Calculated properties

PBEsol run on chalcopyrite CuInTe2, biaxially strained by -1.5% in the (110) plane finished: cell volume per atom = 29.0 Å³ per atom [lab value: unstrained CuInTe2 (I-42d): volume = 29.33 Å³/atom (diffraction)]
HISS run on rhombohedral In4Ga3P7 (space group No. 160) finished: theoretical bandgap energy = 1.87 eV
HSE06 run on Pd2RhAl (space group P4/mmm) finished: cell volume per atom = 14.1 Å³ per atom
TPSS run on tetragonal Cs2CaH4 (space group No. 139) finished: heat of formation = -0.39 eV/atom
r2SCAN run on CaCu4Cd (space group F-43m), on the lattice of CaCu4In finished: D(E) averaged from about 0.2 eV below to about 0.2 eV above E_F = 0.554 states/eV per atom
PBEsol run on Mg4Sc4ZnAg (space group Cmmm) (remark: doubtful: it relaxed to a cell whose proportions differ from the given one's by over 8%) finished: heat of formation = -0.14 eV/atom
r2SCAN run on tetragonal PtPdNi2Si2 (space group No. 99) finished: D(E) averaged from about 0.2 eV below to about 0.2 eV above E_F = 0.142 states/eV per atom, directionally averaged bare plasma frequency = 3.659 eV, intraband plasma energy for polarisation parallel to the basal plane = 3.832 eV, unscreened plasma frequency along c = 3.283 eV, direction-averaged resistivity scaling figure of merit (ρ_0λ) = 27.74 10⁻¹⁶ Ω m², bulk resistivity × MFP, basal plane = 25.16 10⁻¹⁶ Ω m²
HSE06 run on HfTiGe2 (space group R-3m) finished: cell volume per atom = 18.5 Å³ per atom